BaHI (#129) | HSE | theoretical least direct gap: 3.67 eV
C49 HfSi2 (Cmcm) | r²SCAN+rVV10 | density: 8.08 g/cm³ | energy above competing phases: -2 meV/atom | cohesive energy: 6.03 eV/atom | states at Fermi level: 0.20 per eV per atom [observed: density = 8.04 g/cm³]
Cd2SnO4 (Pbam) | r²SCAN | volume: 12.7 Å³/atom [observed: volume = 12.51 Å³/atom (diffraction)]
TiNb3O6 (#148) | r²SCAN+U | formation energy: -2.84 eV/atom
UZr2C3 (#71) | r²SCAN | magnetic moment: 0.00 μB/atom
ordered Mg0.25Cd0.75Se (#121) | rev-vdW-DF2 | magnetic moment: 0.00 μB/atom
Cs2Ba2NH3 (#166) | r²SCAN+rVV10 | formation energy: -0.49 eV/atom
ThIrP (P3m1) | GGA-PBEsol | theoretical band gap: 0.00 eV
Cs2NaBiBr6 (I4/m), temperature: 300, bands: hse06, carriers: holes, doping: 19 | strained cells' stresses (r²SCAN+rVV10) | longitudinal modulus, as AMSET was given it: 29 GPa
PbFCl-type CaBrF | r²SCAN+rVV10 | lowest optical vibration at Γ: 86 cm⁻¹ | highest vibration at Γ, with the longitudinal shift: 443 cm⁻¹ | least principal static permittivity: 6.63
YbMgGa4 (#187) | r²SCAN | formation energy: -0.45 eV/atom
ordered Mg0.5Cd0.5S (#33) | r²SCAN | magnetic moment: 0.00 μB/atom